{"formula": "Ca3Ag2Ga", "sg": "P4/mmm", "xc": "LDA", "enthalpy of formation [eV per atom]": -0.4}
{"formula": "Fe2Co3Pt2", "sg": "C2/m, no. 12", "xc": "PBEsol", "enthalpy of formation [eV per atom]": 0.0}
{"formula": "stannite Cu2HgGeS4", "xc": "SCAN", "remark": "doubtful: it includes the strain energy of another functional's geometry", "enthalpy of formation [eV per atom]": -0.4}
{"formula": "Cd2Hg2SeTe3", "sg": "Pm, no. 6", "xc": "LDA", "remark": "doubtful: it includes the strain energy of another functional's geometry", "enthalpy of formation [eV per atom]": -0.2}
{"formula": "ZnCd3As4O14", "sg": "P1, no. 1", "xc": "LDA", "remark": "doubtful: it includes the strain energy of another functional's geometry", "enthalpy of formation [eV per atom]": -1.5}
{"formula": "MnAsSe2S2", "sg": "P-1", "xc": "MACE-MPA-0 (machine-learned potential)", "remark": "doubtful: it includes the strain energy of another functional's geometry", "enthalpy of formation [eV per atom]": -0.3}
{"formula": "Sn2PbCdS4", "sg": "P4/mmm", "xc": "BLYP", "enthalpy of formation [eV per atom]": -0.5}
{"formula": "TaNbN", "sg": "Cm", "xc": "MACE-MPA-0 (machine-learned potential)", "enthalpy of formation [eV per atom]": -0.9}
{"formula": "Ba2P", "sg": "Fd-3m, no. 227", "xc": "r2SCAN+D3(BJ)-ATM+SOC", "enthalpy of formation [eV per atom]": -1.0}
{"formula": "TaV4Si", "sg": "Cmmm, no. 65", "xc": "PBEsol", "enthalpy of formation [eV per atom]": -0.2}
{"formula": "SiTeI", "sg": "C2/m", "xc": "PET-MAD-S 1.6+D3(BJ) (machine-learned potential)", "enthalpy of formation [eV per atom]": -0.4}
{"formula": "NiTi", "sg": "P31m, no. 157", "xc": "MACE-MPA-0 (machine-learned potential)", "enthalpy of formation [eV per atom]": -0.4, "expt.": "NiTi (phase not stated): formation enthalpy = -15.9 kcal/mol (298 K)"}
{"formula": "Ti7C2N5", "sg": "R-3m, no. 166", "xc": "rSCAN", "remark": "doubtful: it includes the strain energy of another functional's geometry", "enthalpy of formation [eV per atom]": -1.7}
{"formula": "ScPSe", "sg": "P4/nmm, no. 129", "xc": "LDA", "enthalpy of formation [eV per atom]": -1.4}
{"formula": "Rh3Ga", "sg": "Pm-3m", "xc": "r2SCAN+SOC", "remark": "doubtful: it includes the strain energy of another functional's geometry", "enthalpy of formation [eV per atom]": -0.3}
{"formula": "WCo8", "sg": "I4/mmm, no. 139", "xc": "r2SCAN-L", "remark": "doubtful: it includes the strain energy of another functional's geometry", "enthalpy of formation [eV per atom]": 0.1}
{"formula": "Al2SiS", "sg": "I-42d", "xc": "MS-PBEl", "enthalpy of formation [eV per atom]": -0.4}
{"formula": "Y5ScRh3Pd3", "sg": "Imm2", "xc": "HSE06", "enthalpy of formation [eV per atom]": -1.0}
{"formula": "Ti4CuBi2", "sg": "I4/mcm", "xc": "optPBE-vdW", "remark": "doubtful: it includes the strain energy of another functional's geometry", "enthalpy of formation [eV per atom]": -0.1}
{"formula": "Cu2HgSnSe2S2", "sg": "Fmm2", "xc": "LDA", "remark": "doubtful: it includes the strain energy of another functional's geometry", "enthalpy of formation [eV per atom]": -0.3}
{"formula": "cubic Nb3Sn", "xc": "PBEsol", "enthalpy of formation [eV per atom]": -0.2, "expt.": "NbSn0.3333 (alloy, Pm-3n): formation enthalpy = -21.59 kJ/mol (298 K, Knudsen effusion mass spectrometry at high temperature)"}
{"formula": "Ba4Ga6Al8SiGe", "sg": "I-42m, no. 121", "xc": "HSE06", "enthalpy of formation [eV per atom]": -0.4}
{"formula": "TiNi3Si8", "sg": "R-3m, no. 166", "xc": "LAK", "remark": "doubtful: it includes the strain energy of another functional's geometry", "enthalpy of formation [eV per atom]": -0.2}
{"formula": "MgCu5", "sg": "C2/m", "xc": "HSE06", "remark": "doubtful: it includes the strain energy of another functional's geometry", "enthalpy of formation [eV per atom]": 0.0}